Cu2CdSnSe3Te in Cm, -1% biaxial strain in the (010) plane by HSE06 => volume per atom 25.9 A^3/atom
tetragonal Zr4TeSe3 in I4mm, #107 by r2SCAN+D3(BJ) => volume per atom 21.9 A^3/atom
orthorhombic PtNbSi in Pnma, #62 by r2SCAN => volume per atom 15.2 A^3/atom [observed: volume 15.00 Å³/atom (diffraction)]
monoclinic Ga4AlP2Bi2Sb in Cm, #8 by r2SCAN => volume per atom 26.1 A^3/atom
trigonal Zn2STe in P3m1, #156, -2.4% biaxial strain in the (11-20) plane by HISS => volume per atom 23.2 A^3/atom
orthorhombic HfZr3CN3 in Amm2, #38 by r2SCAN+SOC => volume per atom 12.2 A^3/atom
orthorhombic Al2BAs2Sb in Imm2, #44 by r2SCAN-L => volume per atom 21.4 A^3/atom
rhombohedral Zn3Cd2Se5 in R3m, #160 by MACE-MPA-0 (machine-learned potential) => volume per atom 26.2 A^3/atom
rhombohedral SnPdSe2 in R-3m, #166 by PET-OMAD-S (machine-learned potential) => volume per atom 20.8 A^3/atom
CuGeAsTe in R3m by r2SCAN+SOC => volume per atom 24.6 A^3/atom
V8Pd in I4/mmm, at 1.5 GPa by MEAM (force field) => volume per atom 13.9 A^3/atom
LiO in P42/mnm by WC => volume per atom 9.7 A^3/atom [observed: LiO (P63/mmc): volume 8.37 Å³/atom (diffraction)]
monoclinic Al2Ge2O7 in C2/m, #12 by HSE06 => volume per atom 10.7 A^3/atom [observed: Al2Ge2O7 (C2/c): volume 11.39 Å³/atom (diffraction)]
tetragonal RaLi2SiS4 in I-42m, #121 by PBEsol+SOC => volume per atom 22.2 A^3/atom
monoclinic YNa2SbS4 in P2/m, #10 by LDA => volume per atom 21.4 A^3/atom
rhombohedral Ta3N2 in R-3c, #167 by vdW-DF3-opt2 => volume per atom 12.3 A^3/atom
trigonal Pt2ZrS3Se3 in P3m1, #156 by HSE06+D3(BJ) => volume per atom 19.4 A^3/atom
C16 Zr2Ni in I4/mcm, +0.75% uniaxial strain along [110] by HSE06 => volume per atom 18.3 A^3/atom [observed: unstrained Zr2Ni (I4/mcm): volume 18.32 Å³/atom (diffraction)]
tetragonal AlInCu2Se4 in I-4, #82 by HSE06 => volume per atom 23.4 A^3/atom
ScTiFe2Re2 in Imm2 by r2SCAN (remark: doubtful) => volume per atom 15.3 A^3/atom
rhombohedral MoTa2N3 in R32, #155, +2% uniaxial strain along [0001] by PET-MAD-S 1.6 (machine-learned potential) => volume per atom 10.6 A^3/atom
cubic TiMnF6 in Fm-3m, #225 by MS-B86bl => volume per atom 16.3 A^3/atom
orthorhombic ScYO3 in Imma, #74, at 15 GPa by r2SCAN => volume per atom 11.6 A^3/atom
orthorhombic B4PAsSb2 in Pmm2, #25 by r2SCAN => volume per atom 15.3 A^3/atom